First-principles data

| compound | space group | system | method | remark | result | expt. |
|---|---|---|---|---|---|---|
| Zn4CdSe5 | Cm | - | r2SCAN+rVV10 | - | harmonic mean of the directional hole effective masses 0.376 mₑ | - |
| Ru | Im-3m | - | MACE-MPA-0 (machine-learned potential) | - | volume per atom 14.5 Å³ per atom | Ru (P63/mmc): volume 13.57 Å³/atom (diffraction) |
| SnSi2Ge3 | P3m1 | (11-20) surface, 8.1 Å film, hydrogen-capped | GGA-PBEsol | - | IP 4.53 eV | - |
| Mo3W2Nb | Amm2 | - | MACE-MPA-0 (machine-learned potential) | - | Voigt–Reuss–Hill shear modulus 120.9 GPa; Hill Young's modulus EH 322.4 GPa; ν (Hill average) 0.333; longitudinal sound velocity vl (polycrystalline) 6.143 km s⁻¹; aggregate shear-wave velocity VS 3.073 km s⁻¹; elastic Debye temperature θD 405.8 K | - |
| HfSiTe4 | Cmc21 | - | PBE+D3(BJ) | - | mass density 7.277 g cm⁻³; average distance from each atom to its closest neighbor 2.694 Å; cell parameter a 3.929 Å; unit-cell parameter b 15.46 Å; c-axis length 10.77 Å; average distance between Si and its 4 nearest neighbours 2.651 Å | - |
| MoHfO5 | Pm | - | r²SCAN | - | volume per atom 13.5 Å³ per atom | - |
| Mg4Ti2SiGeO12 | R3 | - | GGA-PBE | - | mass density 4.018 g cm⁻³; average distance from each atom to its closest neighbor 1.895 Å; cell parameter a 5.011 Å; c-axis length 27.68 Å; average distance between Ge and its 6 nearest neighbours 1.931 Å; average distance between Si and its 6 nearest neighbours 1.837 Å | - |
| WGeSi | I4mm | (100) surface plane, 8.1 Å thick | LDA | - | density of states within about 0.2 eV of the Fermi energy 0.554 states/eV per atom | - |
| CdZn3S4 | P-43m | - | WC | doubtful: it includes the strain energy of another functional's geometry | alloy formation enthalpy from the F-43m parent compounds CdS and ZnS 14.85 meV/atom | - |
| HfZrTi2O8 | C222 | - | SevenNet-0+D3(BJ) (machine-learned potential) | - | volume per atom 13.0 Å³ per atom | - |
| TiSiGe | P2/c | - | GGA-PBEsol | - | density of states within about 0.4 eV of the Fermi energy 0.355 states/eV per atom | - |
| PbGe | F-43m | - | MS2 | - | volume per atom 31.6 Å³ per atom | - |